Benchmark for Zn(IO3)2 (P21)

Band gap. Calculations give 5.49 eV with PBE0@PBE, 3.72 eV with r2SCAN+U, 3.65 eV with r2SCAN+D4, 3.72 eV with r2SCAN, 5.40 eV with G0W0 with spin-orbit coupling, 3.26 eV with PBEsol+D3(BJ), 3.58 eV with r2SCAN+rVV10, 2.91 eV with PBEsol, 5.66 eV with PBE0, 3.58 eV with r2SCAN+U+rVV10 and 4.68 eV with HSE06. Experiment gives 3.9 eV (optical gap, at room temperature, by optical absorption).

Bulk modulus. Calculations give 37 GPa with r2SCAN+U, 36.7 GPa with r2SCAN, 43.5 GPa with r2SCAN+U+rVV10 and 44 GPa with r2SCAN+rVV10. Experiment gives 21.6 GPa (powder, high-pressure X-ray diffraction).